First-principles data

With HSE06 hybrid DFT, we obtain for ScAgCuIn (space group F-43m) a V/N of 18.0 Å³ per atom. With PBEsol+D3(BJ), we obtain for Ba2AuAs (space group Fm-3m) a V/N of 28.9 Å³ per atom. Calculations on CsCl-type VRu with rSCAN yield a V/N of 13.3 Å³ per atom. In the lab, it shows a volume of 13.50 Å³/atom (diffraction). Calculations on MgSnSeO6 (space group P312) with SevenNet-l3i5 (machine-learned potential) yield a V/N of 11.6 Å³ per atom. Calculations on SrMgCu2Si2 (space group P-3m1) with r2SCAN meta-GGA yield a V/N of 18.2 Å³ per atom. With PET-OMat-S (machine-learned potential), we obtain for Ti2NbSn (space group P4/mmm) a V/N of 18.4 Å³ per atom. With GGA-PBEsol, we obtain for LaY2NO2 (space group P-3m1) a V/N of 14.7 Å³ per atom. Calculations on CaAgSb (space group P63mc) with DFT-LDA yield a V/N of 23.0 Å³ per atom. Experimentally, CaAgSb (Pnma) has a volume of 24.75 Å³/atom (diffraction). Calculations on Y2ScGaN4 (space group R3m) with PET-OMAD-S (machine-learned potential) yield a V/N of 12.2 Å³ per atom. Calculations on full-Heusler Ba2AuSb ((001)-plane biaxial strain: +1.5%) with r2SCAN meta-GGA yield a V/N of 36.1 Å³ per atom. Calculations on InAlB2N4 (space group Pm) (uniaxial [001] strain of -1.5%) with PET-MAD-S 1.6 (machine-learned potential) yield a V/N of 9.0 Å³ per atom. With PET-OMAD-S (machine-learned potential), we obtain for Rb3NaAuICl2 (space group Pm) a V/N of 35.9 Å³ per atom. Calculations on Ir3SnPb2 (space group R32) with AM05 yield a V/N of 20.2 Å³ per atom. With DFT-LDA, we obtain for CuF3 (space group R-3c) a V/N of 10.8 Å³ per atom. With PET-OMat-S (machine-learned potential), we obtain for TaRh3 (space group R-3m) a V/N of 14.7 Å³ per atom. In the lab, TaRh3 (Pm-3m) shows a volume of 14.38 Å³/atom (diffraction). With PET-OMat-S (machine-learned potential), we obtain for Zr3PtAl3Ge2 (space group P-62m) a V/N of 17.8 Å³ per atom. With GGA-PBEsol, we obtain for NiAs-type ScTe (uniaxial [1-100] strain of +1%) a V/N of 24.7 Å³ per atom. With rVV10, we obtain for Zr3Se4TeS (space group Cm) a V/N of 26.7 Å³ per atom. Calculations on FeSb2 (space group I4/mcm) with HISS (remark: doubtful) yield a V/N of 21.5 Å³ per atom. When FeSb2 (Pnnm) is measured, the volume is 20.32 Å³/atom (diffraction). With DFT-LDA, we obtain for TiCu3 (space group Pmmn) a V/N of 12.1 Å³ per atom. Calculations on Zn2SnSiSbAs3 (space group P1) with r2SCAN+SOC yield a V/N of 24.8 Å³ per atom. Calculations on ZrPd2Au (space group I4/mmm) with DFT-LDA yield a V/N of 15.9 Å³ per atom. Calculations on ZrV5Au2 (space group P-4m2) with r2SCAN meta-GGA yield a V/N of 15.4 Å³ per atom. Calculations on Hf2N2S (space group P-3m1) (at 2 gigapascals) with MS2 yield a V/N of 13.8 Å³ per atom.